Computed values

formula & space group & case & lab value & functional & coherence fraction κ_C/κ_L at room temperature (MLIP, BTE) [%] & relative contribution of four-phonon processes to the scattering of heat-carrying modes at room temperature, from the Boltzmann transport equation with a machine-learned potential [%] & phonon mean free path at 50% cumulative lattice thermal conductivity at room temperature (BTE, machine-learning potential) [nm] & a-axis lattice thermal conductivity at room temperature (BTE, machine-learned potential) [W/mK] & MLIP-BTE κ_l ∥ b at room temperature [W/mK] & c-axis lattice thermal conductivity at room temperature from the Boltzmann transport equation with a machine-learned potential [W/mK] \\
\hline
Ho3GaO6 & R-3 & temperature: 300 & - & Boltzmann equation in PET-OMat, on a structure that the potential relaxed and DFT didn't & 7.75 & 3.3 & 67.3 & 7.14 & 7.14 & 6.29 \\
AgGaS₂ & I4̄2d & temperature: 300 & thermal conductivity 1.5 W/(m K) (in the basal plane, 300 K), thermal conductivity 1.4 W/(m K) (along c, 300 K) & Boltzmann equation in PET-MAD, on a structure that the potential relaxed and DFT didn't & 14.23 & 31.0 & 8.2 & 0.88 & 0.88 & 0.86 \\
InMg₂O₆Sb & R3 & temperature: 300 & - & Boltzmann equation in PET-MAD, on a structure that the potential relaxed and DFT didn't & 3.01 & 2.7 & 71.2 & 9.84 & 9.84 & 9.79 \\
FeVO4 & C2/m & temperature: 300 & - & Boltzmann equation in PET-OMat, on a structure that the potential relaxed and DFT didn't & 12.17 & 8.7 & 35.7 & 4.34 & 3.93 & 4.94 \\